Simulation summary

With DFT-r2SCAN, we obtain for griceite (LiF) a V/N of 7.9 Å³ per atom. Experimentally, LiF (Fm-3m) has a volume of 8.17 Å³/atom (diffraction).
With HSE06@PBE, we obtain for a free-standing 2D crystal of GaSe (uniaxially strained by +0.5% along a shortest lattice vector) an ionisation energy of 6.27 eV.
With DFT-PBEsol, we obtain for Mg4CdS5 in I-4m2 an enthalpy of formation of -1.25 eV/atom.
With PET-OMat-S (machine-learned potential), we obtain for CdS in P3m1, No. 156 a V/N of 26.2 Å³ per atom. As measured, CdS (F-43m) has a volume of 24.81 Å³/atom (diffraction).
Calculations on Zn3Cd5Te8 in Cm, No. 8 with DFT-PBE yield a reciprocal of the direction-averaged inverse hole effective mass of 0.164 m₀.
With optB88-vdW, we obtain for Ge4S5Te3 in Pm, No. 6 (remark: doubtful: it includes the strain energy of another functional's geometry) an enthalpy of formation of -0.17 eV/atom.
Calculations on TiS2 in P-3m1 (-1.5% biaxial strain in the (0001) plane) with GFN1-xTB (tight binding) (remark: doubtful: it relaxed to a cell whose proportions differ from the given one's by over 8%) yield a lowest ω_opt(Γ) (< 0 if imaginary) of 230.8 cm⁻¹.
With DFT-PBE, we obtain for 27R-SiC in R3m an enthalpy of formation of -0.27 eV/atom. In the lab, SiC (β, cubic, F-43m) shows a formation enthalpy of -65.3 kJ/mol (298 K).